First-principles data

anatase TiO2 (I41/amd), +1.5% shear strain between [001] and [100] by r²SCAN+D3(BJ)-ATM → calculated direct band gap 2.874 eV [expt.: unstrained TiO2 (anatase, I41/amd): smallest direct gap 3.5 eV]
gamma-WO3 by PET-MAD-S 1.6 (machine-learned potential) (remark: doubtful: this method may have relaxed the cell to another structure than the given one; without LO-TO splitting) → highest optical phonon frequency at Γ 1028 cm⁻¹
SrAl2SiSn (#156) by DFT (PBEsol) → volume 24.7 Å3/atom
Rb2Na2HfTe4 (#21) by DFT (PBEsol) → mean high-frequency relative permittivity 4.274, long-wavelength refractive index n∞ averaged over polarisation directions 2.067
Na2AuCoO4 (#8), -0.75% equibiaxial strain in (100) by HSE06 hybrid DFT → maximum phonon frequency at Γ (simulation cell) 699.0 cm⁻¹, maximum site-projected spin moment 1.737 Bohr magnetons, elastic strain energy 0.508 meV per atom, average in-plane stress (tensile positive) -0.768 GPa
MgBeGe2As4 (#82), using the MgBeSi2As4 cell parameters by SCAN0 → calculated direct band gap 2.414 eV
Rh2As (Fm-3m) by PET-OMAD-S (machine-learned potential) → K0 192 GPa
MgGa2SiSb4 (#121) by DFT-LDA (remark: doubtful: it includes the strain energy of another functional's geometry) → formation energy -0.06 eV/atom
Mn4Fe2GeSi (P-4m2) by DFT (PBEsol) (remark: doubtful) → volume 10.9 Å3/atom
TlCu2Bi (#59) by DFT (PBEsol) → volume 20.0 Å3/atom
Nb3Ru4Mo (#123) by PET-OMat-S (machine-learned potential) → lowest optical-branch frequency at the BZ center (negative for an imaginary mode) 40.25 cm⁻¹
ordered In0.5Ga0.5N (#122), +1% equibiaxial strain in (001) by DFT (PBEsol) → volume 13.4 Å3/atom
CuSiAsS (#160) by DFT (PBEsol) → formation energy -0.30 eV/atom
orthorhombic B19 TiNi by DFT-LDA → N(E) within ~0.2 eV of EF 1.052 states/eV per atom, average band velocity magnitude at EF 2.747 10⁵ m/s
CsRbPb2STe2 (#8), +1.8% [001]/[010] shear strain by PET-MAD-S 1.6 (machine-learned potential) → elastic strain energy 0.260 meV per atom, τ 0.121 GPa
ordered Si0.5Ge0.125Sn0.375 (#146) by DFT (PBEsol) → volume 22.2 Å3/atom
VCo3Al2 (#123), using the ZrCo3Al2 cell parameters by r2SCAN meta-GGA → lowest optical-branch frequency at the BZ center (negative for an imaginary mode) 133.6 cm⁻¹
Sc3TiIr4 (P4/mmm) by r2SCAN meta-GGA → length of lattice vector a 3.094 Å, length of lattice vector c 13.55 Å, ρ 12.18 g/cm^3, average nearest-neighbor distance ⟨dNN⟩ 2.724 Å
BiF3 (#63) by rVV10 (remark: without LO-TO splitting) → highest optical phonon frequency at Γ 410 cm⁻¹
MgCaTe2 (P4/mmm) by r2SCAN meta-GGA → orientationally averaged effective hole mass (harmonic average) 0.306 m_0
Ti6Sc2O (#164) by r²SCAN+D3(BJ) → volume 16.7 Å3/atom
ordered Mg0.25Zn0.75SiAs2 (#1) by DFT-LDA → orientationally averaged effective hole mass (harmonic average) 0.186 m_0
wurtzite CdS (P63mc), -2.25% uniaxial strain along [1-100] by DFT-LDA → volume 23.9 Å3/atom [expt.: unstrained CdS (P63mc): volume 25.12 Å³/atom (diffraction)]
RuAl7 (#65) by DFT (PBEsol) (remark: without LO-TO splitting) → highest optical phonon frequency at Γ 374 cm⁻¹
NbVS3Te (P3m1) by rVV10 (remark: without LO-TO splitting) → highest optical phonon frequency at Γ 366 cm⁻¹
NiSc2S4 (C2/m) by BEEF-vdW (remark: not the ground state; doubtful) → electron effective mass 6.21 m_0
CsKTe (P42/mmc) by SG4 → lowest optical-branch frequency at the BZ center (negative for an imaginary mode) 39.43 cm⁻¹, mean high-frequency relative permittivity 3.582, long-wavelength refractive index n∞ averaged over polarisation directions 1.893
Sc4Ga5Si3 (Cm) by PET-OMAD-S (machine-learned potential) → volume 17.1 Å3/atom
Nb4TaMo3 (P4/mmm) by WC → N(E) within ~0.2 eV of EF 0.852 states/eV per atom
ZrAlZn (I4mm) by DFT (PBEsol) → volume 17.0 Å3/atom
Lu2C3N6 (R-3c), +1.6% uniaxial strain along [1-100], other dimensions held by DFT-LDA → calculated Eg 3.85 eV
TlNO3 (R3m) by TASK (remark: doubtful) → electron effective mass 2.58 m_0